CoNb2O6 (space group C2/m) / r²SCAN / mean atomic volume 12.2 A^3/atom; vs lab value: CoNb2O6 (Pbcn): volume = 11.32 Å³/atom (diffraction)